DFT results

compound	symmetry	system	measured	method	remark	top zone-centre optical mode [1/cm]
wurtzite ZnO	P63mc	-3% biaxial strain in the (10-10) plane	unstrained ZnO (P63mc): highest zone-centre phonon 551.7 cm⁻¹ (single crystal, 10 K, inelastic neutron scattering)	r2SCAN	without LO-TO splitting	551
GaSnCsF6	P1	uniaxial strain ∥ [001]: -2.4%	-	PBEsol	without LO-TO splitting	529
GaRhRuHf	F-43m	ε_biax = +4.5% in the (001) plane, all other strains zero	-	r2SCAN	without LO-TO splitting	196
ordered Sn0.4Si0.6	Imm2	pressure: 4.5 GPa	-	PBEsol	without LO-TO splitting	473
TiNb3CN3	Pm-3m	-	-	PBEsol	without LO-TO splitting	606
AuF2	Cmce	+2% uniaxial strain along [001], other dimensions held	-	r²SCAN+D3(BJ)	without LO-TO splitting	489
Zn4OTe3	P-43m	+3% biaxial strain in the (001) plane	-	PET-OMAD-S (machine-learned potential)	without LO-TO splitting	328
OsSc2Zn3	P4/mmm	-	-	r2SCAN	without LO-TO splitting	325